Calculated properties

trigonal Ga3P2As (P3m1); MACE-MPA-0 (machine-learned potential); volume 22 Å³/atom
cubic elemental chromium (Im-3m); GGA-PBE; volume 11 Å³/atom [expt.: volume 11.99 Å³/atom (diffraction)]
rhombohedral MgZnO2 (R3m), at 0.5 GPa; PET-OMat-S (machine-learned potential); volume 12 Å³/atom
orthorhombic NbMoO5 (Amm2), -1.5% biaxial strain in the (001) plane; CHGNet 0.3.0 (machine-learned potential); volume 14 Å³/atom
TiWGe (P-62m); MACE-MPA-0 (machine-learned potential); volume 16 Å³/atom
tetragonal Ba2MnMoO6 (P4/mmm); MACE-MPA-0 (machine-learned potential); volume 14 Å³/atom [expt.: Ba2MnMoO6 (Fm-3m): volume 13.69 Å³/atom (diffraction)]
zinc-blende ZnS (F-43m), +1% uniaxial strain along [110]; PET-MAD-S 1.6 (machine-learned potential); volume 20 Å³/atom [expt.: unstrained ZnS (F-43m): volume 19.84 Å³/atom (diffraction)]
tetragonal ZrCrN2 (P4/mmm); MS2; volume 11 Å³/atom